r2SCAN predicts that Te_I (3-fold site) in monoclinic RbBeI₃ (space group C2/m, monoclinic) (1 out of 18) has a net spin magnetisation per cell of 1 μ_B and a largest atomic spin magnetic moment of 0.376 μ_B.
PET-OMat-S (machine-learned potential) predicts that orthorhombic InAlPAs (space group Pmm2, orthorhombic) has a heat of formation of -0.36 eV/atom.
DD-r2SCANH gives Sb_Se (site 1 of 5) in monoclinic Mg₂Cd₄SSe₅ (space group Pm, monoclinic) (1 out of 10) a theoretical maximum gap around the Fermi energy of 0.998 eV, a theoretical HOMO-LUMO gap of 0.000 eV, a net spin magnetisation per cell of 1 μ_B and a largest atomic spin magnetic moment of 0.371 μ_B.
PET-OMat-S (machine-learned potential) gives monoclinic Mg₃ZnAl (space group C2/m, monoclinic) an incompressibility of 44 GPa.
r2SCAN+D3(BJ)-ATM+SOC predicts that monoclinic In₅AsSb₄ (space group Cm, monoclinic) has a theoretical HOMO-LUMO gap of 0.043 eV.
PBEsol predicts that Cd_Zn (5-fold site) in tetragonal La₂Zn₃AlGe₄ (space group P4̄m2, tetragonal) (8.33% Cd substitution) has a lattice parameter a of 4.517 angstrom, a lattice parameter c of 9.753 angstrom, a mean dopant-site bond length (CN = 5) of 2.656 angstrom and a relative change in volume per atom of 1.276 %.
PBEsol+DMFT predicts that tetragonal CrAu₁₂Ag₃ (space group P4/mmm, tetragonal) has a maximum PM-phase persistent d-shell moment of 4.426 μ_B and a maximum instantaneous local moment of a d shell of 4.494 μ_B.
TM predicts that the monoclinic NiPS (110) surface (space group P2₁/c, monoclinic) (7.7 Å thick film) (remark: doubtful: it includes the strain energy of another functional's geometry) has a specific surface energy of 1.06 J/m2.
r2SCAN gives V_Sc⁰ (site 2 of 3) in tetragonal Sc₅ZrIn₄ (space group P4/mmm, tetragonal) (40-atom simulation cell) an electronic density of states near the Fermi level (within about 0.4 eV) of 0.784 states/eV per atom.
GFN1-xTB (tight binding) predicts that W3SeS4Te (space group Cm) (remark: doubtful: it relaxed to a cell whose proportions differ from the given one's by over 8%) has a directionally averaged hole effective mass (harmonic mean) of 0.805 mₑ, a highest Γ-point phonon frequency of the simulation cell of 419.1 cm⁻¹ and a mixing energy relative to W₃S₅Te and W₃Se₅Te in the Cm structure of -11.43 meV atom⁻¹.
HSE06 predicts that the monoclinic Co₅Pt₂ (001) surface (space group C2/m, monoclinic) (11.4 Å thick film) (remark: doubtful: it includes the strain energy of another functional's geometry) has a specific surface energy of 1.54 J/m2.
HSEsol gives the (110) surface of MnGaB (space group Cmmm) (11.1 Å film) (remark: doubtful: it includes the strain energy of another functional's geometry) a specific surface energy of 0.57 J/m2.
HSE06 gives the trigonal YPd₂ZnGa₂ (101̄0) surface (space group P3̄m1, trigonal) (11.0 Å thick film) an E_vac − EF of 4.34 eV.
vdW-DF3-opt1 predicts that Sn_Sb (site 4 of 6) in monoclinic In₅Ga₂AsSb₆ (space group Cm, monoclinic) (16.7% Sn substitution) has a theoretical HOMO-LUMO gap of 0.000 eV.
PET-OMAD-S (machine-learned potential) gives the tetragonal Ti₅In₂Sb (100) surface (space group I4/mmm, tetragonal) (4.1 Å thick film) a specific surface energy of 1.39 J/m2.
r2SCAN+SOC predicts that V_Sb⁰ (site 2 of 3) in triclinic Ga₃AlAsSb₃ (space group P1, triclinic) (32-atom cell, chemical potentials of the pure elements) (remark: doubtful: it includes the strain energy of another functional's geometry) has a formation energy of 3.23 eV.
HISS predicts that Mo_Ta in M-YTaO₄ (space group C2/c, monoclinic) (25% Mo substitution) (remark: doubtful) has a theoretical maximum gap around the Fermi energy of 3.006 eV. Experimentally, undoped YTaO4 (C2/c) has an optical gap of 5.0 eV (single crystal, absorption edge from Tauc plots of polarized transmittance).
LDA gives the monoclinic TaNb₂W₈ (001) surface (space group C2/m, monoclinic) (20.6 Å thick film) an electronic density of states near the Fermi level (within about 0.2 eV) of 0.634 states/eV per atom.
rVV10 predicts that monoclinic Sb₂SSeI₂ (space group Pm, monoclinic) has a lattice parameter a of 6.470 angstrom, a unit-cell parameter b of 4.177 angstrom and a lattice parameter c of 7.591 angstrom.
r2SCAN gives the monoclinic KSmPdO₃ (100) surface (space group C2/m, monoclinic) (6.3 Å thick film) (remark: doubtful: the cell isn't fully relaxed) a VBM depth below vacuum of 3.24 eV.
r2SCAN+rVV10 predicts that the tetragonal CaRuSn (100) surface (space group P4/nmm, tetragonal) (9.0 Å thick film) has an electronic density of states near the Fermi level (within about 0.2 eV) of 0.539 states/eV per atom.
HSE06 gives V_Ca⁰ in tetragonal CaMoO₄ (space group I4₁/amd, tetragonal) (48-atom cell, chemical potentials of the pure elements) (remark: doubtful: it includes the strain energy of another functional's geometry) a formation energy of 12.84 eV.
r2SCAN0 gives orthorhombic Sc₂Se₃ (space group Pnma, orthorhombic) a theoretical band-gap energy of 1.86 eV. Measurements on Sc2Se3 (Fddd) find a band gap of 2.13 eV.
HISS gives the hexagonal PbTe (112̄0) surface (space group P6₃/mmc, hexagonal) (13.5 Å thick film) a theoretical band-gap energy of 1.05 eV. In experiments on bulk PbTe (Fm-3m), the band gap is 0.32 eV (direct).
PBEsol gives orthorhombic Al₃GaSb₂As₂ (space group Cmm2, orthorhombic) (remark: doubtful) an electron effective mass m* of 0.12 mₑ.
LDA predicts that a neutral Sb vacancy (site 3 of 4) in Ga5AlAs2Sb4 (space group Pm) (24-atom cell, from the pure elements) (remark: doubtful: it includes the strain energy of another functional's geometry) has a formation energy of 2.92 eV.
r2SCAN gives the monoclinic Mn₂SbVO₆ (010) surface (space group P2₁/c, monoclinic) (5.4 Å thick film) (remark: not the ground state) a specific surface energy of 0.52 J/m2.
PBEsol predicts that the monoclinic CaY₅Se₆ (010) surface (space group C2/m, monoclinic) (18.1 Å thick film) has an electronic density of states near the Fermi level (within about 0.2 eV) of 0.451 states/eV per atom.
HSE06 gives Sr substituting for Ba in BaNb4O6 (space group P4/mmm) (1 in 4) an electronic density of states near the Fermi level (within about 0.4 eV) of 0.163 states/eV per atom.
OFR2 predicts that v_O⁰ (next to 2 Ti and 1 W) in monoclinic W₂TiVO₈ (space group P2/m, monoclinic) (24-atom cell, chemical potentials of the pure elements) (remark: not the ground state; doubtful: it includes the strain energy of another functional's geometry) has a formation energy of 6.23 eV.
r2SCAN gives the (010) surface of TlMnCl3 (space group Pnma) (5.6 Å film) a largest atomic spin magnetic moment of 4.386 μ_B.
PBEsol gives a two-dimensional structure of monoclinic AsP (space group C2/m, monoclinic) (number of layers: 2) an electron affinity (EA) of 4.38 eV.